DFT results

alpha-manganese selenide; DFT (PBE) (remark: not the ground state); DOS within ~0.2 eV of E$_F$: 0.485 states/eV per atom; average Fermi velocity: 5.185 10⁵ m/s; electron spin polarization in an energy window around E$_F$: -1.20 %; maximum site-projected spin moment: 4.213 μB
wurtzite aluminum antimonide in P6$_3$mc, no. 186, +2.4% equibiaxial strain in (0001); r2SCAN meta-GGA; calculated electronic band gap: 1.0 eV; vs measured: unstrained AlSb (F-43m): band gap = 1.68 eV (27 K)
Ge1 O8 Zr3 in Pmmm, no. 47, +3% strain applied along the [010] axis; HSE06@PBE; calculated electronic band gap: 3.0 eV
lead zirconium indium nitride (Pb$_3$Zr$_3$In$_2$N$_2$) in P$\bar{4}$m2, no. 115; DFT-LDA (remark: doubtful); DOS within ~0.2 eV of E$_F$: 0.383 states/eV per atom
zinc silicon nitride in R$\bar{3}$m, no. 166; DFT (PBEsol) (remark: without LO-TO splitting); highest Γ-point phonon frequency: 722 cm-1
rubidium cadmium fluoride in Pm$\bar{3}$m, no. 221; DFT (PBE) (remark: without LO-TO splitting); highest Γ-point phonon frequency: 382 cm-1
Cd1 S5 Se1 Zn5 in P3m1, no. 156; PBE+D3; calculated min. direct gap: 1.474 eV
Hf-Nb compound Hf$_2$Nb in P$\bar{3}$m1, no. 164; PET-OMat-S (machine-learned potential); mean atomic volume: 21 Å³ per atom
cobalt nickel silicide (Co$_3$Ni$_5$Si$_8$) in Pm, no. 6; SevenNet-l3i5 (machine-learned potential); G$_{Hill}$: 45.26 GPa; Young's modulus E in the Hill approximation: 124.9 GPa; Poisson's ratio (Hill): 0.380; v$_L$ (polycrystal): 6.250 km/s; v$_t$ (polycrystal): 2.752 km/s; Debye temperature Θ$_D$ from the average sound velocity: 403.2 K
titanium molybdenum selenide (TiMoSe$_4$) in P$\bar{3}$m1, no. 164; rev-vdW-DF2; bulk resistivity × MFP, c direction: 604.0 10⁻¹⁶ Ω m²
titanium trialuminide in Pmm2, no. 25; DFT (PBE); formation enthalpy: -0.3 eV/atom; vs measured: TiAl3 (I4/mmm): formation enthalpy = -34 kcal/mol, or -0.369 eV/atom
Cd-Bi compound Cd$_2$Bi in P6$_3$/mmc, no. 194, pressure: 1.5 GPa; DFT (PBE); mean atomic volume: 26 Å³ per atom
hafnium zirconium vanadium oxide (HfZr$_2$VO$_8$) in Pmm2, no. 25; DFT (PBE); maximum site-projected spin moment: 1.063 μB
B2 RhMg; SCAN; formation enthalpy: -0.5 eV/atom
Co2 O1 S1 Sb2 in Pm, no. 6, +1.5% equibiaxial strain in (010); DFT (PBE) (remark: doubtful); DOS within ~0.2 eV of E$_F$: 0.255 states/eV per atom
calcite-type cadmium carbonate; DFT (PBE); lattice parameter a: 5.013 angstrom; unit cell dimension c: 16.63 angstrom; crystallographic density D$_x$: 4.746 g/cc; average nearest-neighbour interatomic distance: 1.507 angstrom; shortest center-to-vertex distance in the C coordination polyhedron: 1.299 angstrom; first-shell C bond distance (max.): 1.299 angstrom; vs measured: a = 4.923, c = 16.287 Å (calcite type), density = 4.96 g/cm³ (otavite, calcite type, specific gravity)
indium gallium aluminum phosphide (InGaAlP$_3$) in P3m1, no. 156, +2% (0001) biaxial strain, out-of-plane dimension fixed; TASK; calculated min. direct gap: 1.956 eV
InBAl2As4 in Pm, -1.6% uniaxial strain along [100]; DFT-LDA; strain energy per atom: 1.560 meV atom⁻¹; uniaxial stress (tension positive): -1.427 GPa
hcp gold; DFT (PBE); mean atomic volume: 18 Å³ per atom; vs measured: volume = 17.77 Å³/atom (diffraction)
potassium gold sulfide (KAu$_3$S$_2$) in C2/m, no. 12, +0.75% strain applied along the [001] axis; r2SCAN meta-GGA; mean atomic volume: 26 Å³ per atom
antifluorite rubidium selenide, +1.6% equibiaxial strain in (110); DFT (PBE) (remark: without LO-TO splitting); highest Γ-point phonon frequency: 92 cm-1
lead copper oxide (PbCuO$_2$) in P4/mmm, no. 123; DFT (PBEsol); C$_{13}$: 77.86 GPa; C$_{33}$: 135.2 GPa; C$_{44}$: 37.67 GPa; Poisson's ratio (Hill): 0.325; v$_L$ (polycrystal): 4.510 km/s; v$_t$ (polycrystal): 2.298 km/s
2H-molybdenum ditelluride, +2.4% strain applied along the [1$\bar{1}$00] axis; r2SCAN+rVV10; directional harmonic mean hole mass ⟨1/m$_h$*⟩⁻¹: 1.243 m0; strain energy per atom: 5.208 meV atom⁻¹; uniaxial stress (tension positive): 2.667 GPa
Mn-Fe-Ni compound MnFeNi$_6$ in P4/mmm, no. 123; revTPSS; DOS within ~0.2 eV of E$_F$: 0.629 states/eV per atom; electron spin polarization in an energy window around E$_F$: -40.19 %; maximum site-projected spin moment: 3.389 μB
lutetium cobalt manganese oxide (LuCoMnO$_4$) in R3m, no. 160, -4.5% equibiaxial strain in (0001); DFT (PBE); calculated electronic band gap: 0.0 eV
niobium arsenide in I4$_1$md, no. 109, in the NbP lattice; DFT (PBE); bulk modulus B: 251 GPa; vs measured: NbAs (tetragonal, I41md): bulk modulus = 179.6 GPa (powder, 300 K, high-pressure XRD)
RbKNb2O6 in P4/mmm; DFT (PBEsol); C$_{33}$: 407.2 GPa; C$_{44}$: 98.67 GPa; Poisson's ratio (Hill): 0.236; v$_L$ (polycrystal): 8.172 km/s; v$_t$ (polycrystal): 4.803 km/s; Debye temperature Θ$_D$ from the average sound velocity: 676.5 K
manganese silicide (Mn$_5$Si$_3$) in P6$_3$/mcm, no. 193, -1.5% equibiaxial strain in (0001); r2SCAN meta-GGA; DOS within ~0.4 eV of E$_F$: 0.934 states/eV per atom; strain energy per atom: 9.128 meV atom⁻¹; direction-averaged in-plane stress σ$_{ip}$ (positive for tension): -8.558 GPa
Pt2Ag2AlAs in P4mm; LAK; DOS within ~0.2 eV of E$_F$: 0.516 states/eV per atom
Co-Ag-Cu compound Co$_2$AgCu in R3m, no. 160, -1% equibiaxial strain in (0001); DFT (PBEsol); total magnetic moment per atom: 0.8 μ_B/atom
chromium(II,III) fluoride in C2/c, no. 15; DFT (PBE); ⟨d⟩ from the F site to its 2 NNs: 1.950 angstrom
cesium tin arsenide (CsSn$_4$As$_3$) in P4/mmm, no. 123; DFT (PBEsol); DOS within ~0.2 eV of E$_F$: 0.290 states/eV per atom